compound; symmetry; case; measured; functional; remark; result
tantalum (Ta); Im-3m, no. 229; -; -; PW91; -; electronic DOS in a window of about ±0.4 eV centered on the Fermi energy 1.317 states/eV per atom
CdZn11; Pmm2; -; -; GGA-PBE; -; "unit-cell parameter a 2.804 angstrom; lattice constant b 13.83 angstrom; c 4.859 angstrom"
Co2GeSi; P21; (001) surface, 9.0 Å film; -; r²SCAN; -; E_surf 2.01 J/m2
yttrium monochloride (YCl); R-3m, no. 166; isolated sheet, 2L; -; r2SCAN+D3(BJ); -; WF 4.65 eV
HfTi4C2N3; Cm, no. 8; neutral vacancy on the nitrogen sublattice (site 1 of 3), pure-element reservoirs, 30-atom supercell; -; GGA-PBE; -; defect formation energy 2.59 eV
CdPSe3; R-3, no. 148; isolated sheet, 2L; -; rev-vdW-DF2; -; "⟨dNN⟩ 2.340 angstrom; thickness d from the bottommost to the topmost atom 10.29 angstrom; average interlayer spacing 6.709 angstrom"
ordered Zr0.5Ti0.5O2; Pmc21, no. 26; phosphorus on the oxygen site (next to 2 Zr), P doping level: 6.25%; undoped Zr0.5Ti0.5O2 (alloy, Pbcn): band gap 3.65 eV (diffuse reflectance at room temperature); GGA-PBE; doubtful; calculated maximum gap around the Fermi energy 0.755 eV
AuLi3; Fm-3m, no. 225; platinum on the gold site, 1 out of 8; -; GGA-PBE; -; "unit-cell parameter a 6.291 angstrom; average nearest-neighbor distance at the 8-coordinate dopant site 2.672 angstrom; atomic volume change ΔΩ/Ω0 -1.330 %"
defect chalcopyrite cadmium gallium telluride; I-4, no. 82; neutral tellurium-on-gallium antisite defect (site 2 of 2), 35-atom simulation cell; -; GGA-PBEsol; -; "cell spin magnetic moment 0.999 Bohr magnetons; largest local spin magnetic moment μ_spin 0.197 Bohr magnetons"
In2Ga2N3As; Pm, no. 6; neutral vacancy on the arsenic sublattice, pure-element reservoirs, 32-atom supercell; -; SevenNet-0 (machine-learned potential); -; defect formation energy 1.00 eV
ZrSeTe; P-3m1; sheet, 1 layer; -; PBE+D3(BJ); -; "⟨dNN⟩ 2.751 angstrom; thickness d from the bottommost to the topmost atom 3.405 angstrom; unit-cell parameter a 3.820 angstrom"
ordered W0.5Mo0.5 (010) surface; Cmmm, no. 65; 11.2 Å slab; -; MACE-MPA-0 (machine-learned potential); -; E_surf 3.04 J/m2
Cu2Sb-type MnAlGe; P4/nmm; (100) surface, 5.8 Å film; -; DFT-LDA; -; "electronic DOS in a window of about ±0.2 eV centered on the Fermi energy 0.845 states/eV per atom; DOS spin polarization near EF -29.71 %; largest local spin magnetic moment μ_spin 2.959 Bohr magnetons"
ordered Si0.5Ge0.25Sn0.25; Pmm2, no. 25; manganese on the silicon site (next to 2 Ge and 2 Si), 1 out of 16; -; DFT-LDA; doubtful: the moment doesn't fit the electron count, so bands are partly filled on this k-mesh; "cell spin magnetic moment 3.269 Bohr magnetons; largest local spin magnetic moment μ_spin 3.651 Bohr magnetons"
Ru2Cu3Al5 (100) surface; C2/m, no. 12; 18.2 Å slab; -; r²SCAN; -; WF 4.57 eV
tantalum carbide (TaC); I4/mmm, no. 139; neutral vacancy on the carbon sublattice, (001) biaxial strain ε = -1.6%, 32-atom cell, C-rich limit; -; r²SCAN; doubtful: it includes the strain energy of another functional's geometry; defect formation energy 0.69 eV
LiMgPdSn-type MnFeCoSi; -; -; -; PET-OMat-S (machine-learned potential); -; atomic volume 11.0 Å^3/atom
K2PtC2 (11-20) surface; P-3m1, no. 164; 7.6 Å slab; -; vdW-DF-C09; doubtful: it includes the strain energy of another functional's geometry; E_surf 0.56 J/m2
In5P3Sb2; Cm; -; -; r²SCAN; doubtful: the gap is so narrow that the bands may be inverted; electron band mass 0.03 m0
yttrium dialuminide (YAl2); Fd-3m, no. 227; germanium on the aluminum site, 1 out of 16; -; PET-MAD-S 1.6 (machine-learned potential); -; substitutional energy -0.01 eV
HfTi4S5Se5; P3m1; -; -; PBE+D3(BJ); -; formation energy from the elements -1.29 eV/atom
TiSnSi2O8; Pm; -; -; GGA-PBEsol; doubtful: it includes the strain energy of another functional's geometry; formation energy from the elements -2.43 eV/atom
HfMoSi (010) surface; Pnma, no. 62; 6.9 Å slab; -; GGA-PBEsol; -; E_surf 2.83 J/m2
BiSbSe3; Cc; (010) surface, 11.2 Å film; -; GGA-PBEsol; -; CBM depth below vacuum 4.08 eV
In2PAs; I-42d; (110) surface, 4.3 Å film; -; GGA-PBE; -; E_surf 0.40 J/m2
defect stannite zinc indium selenide; -; -; -; PBE+D3(BJ); -; hole effective mass (harmonic mean over directions) 0.223 m0
GaAl5P6; P3m1, no. 156; neutral vacancy on the aluminum sublattice (site 5 of 5), 36-atom simulation cell; -; PBE+D3; doubtful: the moment doesn't fit the electron count, so bands are partly filled on this k-mesh; "cell spin magnetic moment 0.754 Bohr magnetons; largest local spin magnetic moment μ_spin 0.481 Bohr magnetons"
Ga6Te3SeS2; -; sheet; -; HSE06@PBE; doubtful: the step to a band edge, which was taken from another method's bands, may not hold here; VBM depth below vacuum 6.06 eV
Ca4SeS3O12; Pm, no. 6; -; -; MACE-MPA-0 (machine-learned potential); -; formation energy from the elements -2.22 eV/atom
titanium monosilicide (TiSi); Cmmm, no. 65; niobium on the titanium site, 1 out of 16; -; GGA-PBE; -; substitutional energy 0.38 eV
face-centered cubic silver; -; platinum on a lattice site, 1 out of 27; -; PET-OMAD-S (machine-learned potential); -; substitutional energy -0.01 eV
MgSi (010) surface; P-1, no. 2; 17.3 Å slab; -; GGA-PBEsol; -; E_surf 0.80 J/m2